PET-OMat-S (machine-learned potential) predicts that GePbCSn in P3m1 (remark: doubtful: it includes the strain energy of another functional's geometry) has a formation enthalpy of 0.74 eV per atom.

PET-MAD-S 1.6 (machine-learned potential) gives a freestanding sheet of Sb2TaNbSe8 a formation enthalpy of -0.56 eV per atom.

PBEsol+D3(BJ) predicts that CdHgZnTe3 in P3m1 has a formation enthalpy of -0.21 eV per atom.

revPBE gives CeAg2P2 in P4/nmm (remark: doubtful: it includes the strain energy of another functional's geometry) a formation enthalpy of -0.35 eV per atom.

DFT-PBE predicts that VRe7GeSi13 in Cm has a formation enthalpy of -0.34 eV per atom.

rev-vdW-DF2 gives SnPb3Se3Te in Pm a formation enthalpy of -0.48 eV per atom.

PET-OMat-S+D3(BJ) (machine-learned potential) gives layered hexagonal aluminium nitride (input structure in space group P63/mmc) a formation enthalpy of -1.46 eV per atom. As measured, AlN (P63mc) has a formation enthalpy of -318.6 kJ/mol (298 K).

MACE-MPA-0 (machine-learned potential) predicts that La2YAlO6 in P4/mmm has a formation enthalpy of -3.22 eV per atom.

DFT-PBEsol gives Sb4O4SeTe in C2/m (remark: doubtful: it includes the strain energy of another functional's geometry) a formation enthalpy of -0.80 eV per atom.

DFT-PBE predicts that InSc2N3 in P-3m1 has a formation enthalpy of -1.20 eV per atom.

DFT-PBEsol predicts that ReSSe in P63mc (remark: doubtful: it includes the strain energy of another functional's geometry) has a formation enthalpy of -0.25 eV per atom.

DFT-PBEsol gives CaF2-type Al2Pt a formation enthalpy of -0.85 eV per atom. In experiments on it, the formation enthalpy is -252 kJ/mol, or -0.8706 eV/atom (quoted from the de Boer and Pretorius compilations).

RPBE+D3 gives GaAlNP in Pmc21 a formation enthalpy of -0.54 eV per atom.

DFT-PBEsol predicts that Pb5Cl2Br8 in P4/n has a formation enthalpy of -1.08 eV per atom.

PET-OMAD-S (machine-learned potential) predicts that HgMg2SeTe2 in I-4m2 has a formation enthalpy of -0.70 eV per atom.

PET-OMat-S (machine-learned potential) predicts that Co4Ge7Si in C2 has a formation enthalpy of -0.18 eV per atom.

revTPSS gives CsBa2AsCl2 in P-6m2 (remark: doubtful: it includes the strain energy of another functional's geometry) a formation enthalpy of -1.76 eV per atom.

PET-MAD-S 1.6 (machine-learned potential) gives In2PAs in P-4m2 a formation enthalpy of -0.37 eV per atom.

DFT-PBE gives Mg3CdO4 in Pm-3m (remark: doubtful: it includes the strain energy of another functional's geometry) a formation enthalpy of -2.14 eV per atom.

DFT-PBEsol gives CsLuCl4 in R-3m a formation enthalpy of -2.16 eV per atom.

DFT-PBEsol predicts that TiOsAs in P31m has a formation enthalpy of -0.52 eV per atom.

LAK predicts that BaSrHfPbO6 in F-43m has a formation enthalpy of -2.84 eV per atom.

RPBE predicts that Ag3ClBr2 in P-3m1 has a formation enthalpy of -0.45 eV per atom.

DFT-PBEsol gives Cu4In3GaO8 in C2/m a formation enthalpy of -1.23 eV per atom.

DFT-PBE gives TiFePtNi in Pmmm a formation enthalpy of -0.55 eV per atom.

DFT (r2SCAN) predicts that Mn6AuInC2 in P4/mmm (remark: doubtful: it includes the strain energy of another functional's geometry) has a formation enthalpy of -0.16 eV per atom.

DFT-PBE predicts that NbTi2Mo3N6 in P3m1 has a formation enthalpy of -0.79 eV per atom.

PBEsol+D3 predicts that Mg3H4O5 in P-3m1 has a formation enthalpy of -2.14 eV per atom.

DFT-PBEsol gives Ti2Zr2MoC5 in R3m a formation enthalpy of -0.72 eV per atom.

DFT-PBE predicts that Ag5CuSn2 in Pmm2 has a formation enthalpy of 0.01 eV per atom.

DFT (LDA) gives Hf3SnO8 in Amm2 (remark: doubtful: it includes the strain energy of another functional's geometry) a formation enthalpy of -3.47 eV per atom.

WC gives CdZnS2 in R3m a formation enthalpy of -0.70 eV per atom.